Within GGA-PBE, a neutral vacancy on the zinc sublattice (site 1 of 2) in MgZn2O3 in #36 (24 atoms/cell) is found to have a calculated width of the largest electronic gap close to EF of 1.679 eV and a calculated energy separation between the highest filled and lowest empty states of 0.000 eV. Experiment gives MgZn2O3 (alloy, P63mc) a band gap of 3.99 eV (film, optical transmission).

CoNi2Si6 (11-20) in #164 (film 5.6 angstroms in thickness) was studied in GGA-PBEsol, where its average nearest-neighbor distance equals 2.298 Å, its slab thickness d between the centres of the outermost atoms equals 3.950 Å and its minimum nearest-neighbour distance equals 2.274 Å.

Within GGA-PBEsol, SrBiO2Cl in #63 is found to have a calculated band gap of 3.25 eV. Experiment gives it a band gap of 3.5 eV (powder).

Within GGA-PBE, K2PtS2 (010) in #71 (film 13.7 angstroms in thickness) (remark: doubtful: it includes the strain energy of another functional's geometry) is found to have a surface formation energy of 0.49 J/m².

wurtzite mercury sulfide (10-10) in #186 (film 3.6 angstroms in thickness) was studied in r²SCAN, where its ionization potential equals 5.58 eV. Experimentally, HgS (phase not stated) has an ionisation energy of 5.9 eV (photoelectric threshold).

A silver atom occupying a sodium lattice site in Na2Be2O3 in #14 (1 out of 8) was studied in PBE0@PBE, where its calculated width of the largest electronic gap close to EF equals 5.665 eV and its calculated energy separation between the highest filled and lowest empty states equals 5.665 eV.

A silver atom occupying a zinc lattice site (site 2 of 5) in CdZn5O6 in #156 (1 out of 20) was studied in optB88-vdW (remark: doubtful: it includes the strain energy of another functional's geometry), where its ΔE_sub equals 3.79 eV.

Within rev-vdW-DF2, Mo2S2SeTe in #156 is found to have a calculated width of the largest electronic gap close to EF of 0.361 eV and a calculated energy separation between the highest filled and lowest empty states of 0.361 eV.

The (10-11) surface of ilmenite CdTiO3 in R-3 (17.3 Å film) was studied in PET-OMat-S (machine-learned potential), where its surface formation energy equals 0.90 J/m².

Within PBE+D3(BJ), a titanium atom occupying a tin lattice site in HfSnPtSe6 in #156 (1 out of 4) is found to have a ΔE_sub of -1.90 eV.

Within r²SCAN, Co2Ag in P-3m1 is found to have a DOS near EF (about ±0.4 eV) of 0.716 states/eV per atom, a spin polarisation near the Fermi level of -64.96 % and a maximum local spin moment of 2.040 Bohr magnetons.

Within PET-OMat-S (machine-learned potential), Sc3B5As7P in #6 is found to have an E_form of -0.20 eV per atom.